Calculated properties

DFT (PBEsol) predicts that Al2Ni3Mn in P4/mmm, no. 123 (uniaxial strain ε = -1.5% along [100]) has a V/N of 11.7 Å^3/atom. PET-MAD-S 1.6 (machine-learned potential) predicts that WTiSi4 in Amm2, no. 38 (uniaxial strain ε = -1% along [100]) has a V/N of 13.7 Å^3/atom. DFT (PBE) gives NiPdGe in Amm2, no. 38 a V/N of 13.9 Å^3/atom. DFT (PBEsol) predicts that CdCu2 in P63/mmc, no. 194 (uniaxial strain ε = -2% along [11-20]) has a V/N of 14.1 Å^3/atom. PBE+D3(BJ) predicts that Cd3HgSe4 in Pm has a V/N of 28.9 Å^3/atom. DFT (r2SCAN) predicts that Ti3MoSi2Ge2 in Pmm2, no. 25 has a V/N of 15.4 Å^3/atom. rev-vdW-DF2 gives AlC in P63/mmc, no. 194 a V/N of 11.6 Å^3/atom. LDA+U gives Pb2ScSbO6 in Amm2 a V/N of 13.1 Å^3/atom. optB88-vdW gives Sn3Si in R3m, no. 160 a V/N of 32.8 Å^3/atom. DFT (PBE) predicts that Ti2CaPbO6 in P4/mmm, no. 123 (under 1.5 GPa pressure) has a V/N of 12.0 Å^3/atom. SevenNet-l3i5 (machine-learned potential) gives Ni (nickel) in I4/mmm, no. 139 a V/N of 10.9 Å^3/atom. Experimentally, Ni (Fm-3m) has a volume of 10.94 Å³/atom (293 K, diffraction). DFT (PBEsol) predicts that Zn2SSe in R3m, no. 160 has a V/N of 20.7 Å^3/atom. DFT (PBEsol) gives Zr2AlKO6 in Amm2, no. 38 a V/N of 18.0 Å^3/atom. DFT (r2SCAN) gives TiHfPb2O6 in P4mm, no. 99 a V/N of 13.6 Å^3/atom. DFT (r2SCAN) predicts that Sn2GeSiS8 in Pmmm, no. 47 has a V/N of 21.4 Å^3/atom. DFT (PBEsol) gives HgZnTe2 in P-4m2, no. 115 (+1% (001) biaxial strain) a V/N of 31.4 Å^3/atom. DFT (PBEsol) gives Cu2SSe in P3m1, no. 156 (under 15 GPa pressure) a V/N of 15.8 Å^3/atom. rigid-ion Morse (force field) predicts that LiNbO3-type zinc metagermanate has a V/N of 9.4 Å^3/atom. DFT (PBEsol) gives zinc-blende iron mononitride (uniaxial strain ε = -1.6% along [110]) a V/N of 9.1 Å^3/atom. When unstrained FeN (F-43m) is measured, the volume is 9.99 Å³/atom (diffraction). PET-OMat-S+D3(BJ) (machine-learned potential) gives ZnPbTe2 in P-6m2, no. 187 (under 0.5 GPa pressure) a V/N of 34.8 Å^3/atom. SevenNet-0 (machine-learned potential) gives FePt2Ni9 in Cmmm (+1.5% biaxial strain in the (001) plane) a V/N of 11.8 Å^3/atom. DFT (r2SCAN) predicts that Pb2AsNbO6 in Pmm2, no. 25 has a V/N of 14.9 Å^3/atom. CHGNet 0.3.0 (machine-learned potential) gives CuAu2Co in C2/m, no. 12 (under 6 GPa pressure) a V/N of 14.6 Å^3/atom. DFT (PBEsol) gives SnCuAg in I4mm, no. 107 (under 16 GPa pressure) a V/N of 15.3 Å^3/atom. PET-MAD-S 1.6 (machine-learned potential) predicts that Ta2TiSi6 in C222, no. 21 has a V/N of 14.1 Å^3/atom. DFT-LDA gives CdO in F-43m (-1% biaxial strain in the (110) plane) a V/N of 15.7 Å^3/atom. Experimentally, unstrained CdO (Fm-3m) has a volume of 12.94 Å³/atom (diffraction). optB88-vdW gives ZnMgO2 in P-4m2, no. 115 (+1.5% (001) biaxial strain) a V/N of 12.3 Å^3/atom. PET-MAD-S 1.6 (machine-learned potential) predicts that Nb3TaSi3Ge in Pm, no. 6 (remark: doubtful: it relaxed to a cell whose proportions differ from the given one's by over 8%) has a V/N of 16.3 Å^3/atom. PET-OMat-S (machine-learned potential) gives Tl2Ge2Cl3Br3 in P-4m2, no. 115 (under 0.5 GPa pressure) a V/N of 31.1 Å^3/atom. DFT (r2SCAN) gives NbTaC in P3m1, no. 156 (P3m1 configuration, 33% heteroatomic pairs) a V/N of 14.0 Å^3/atom. DFT (PBE) gives Nb2CN in P3m1, no. 156 (uniaxial strain ε = -2% along [1-100]) a V/N of 13.6 Å^3/atom. PBE+D3 predicts that Zn2CdO3 in Cm, no. 8 has a V/N of 13.6 Å^3/atom.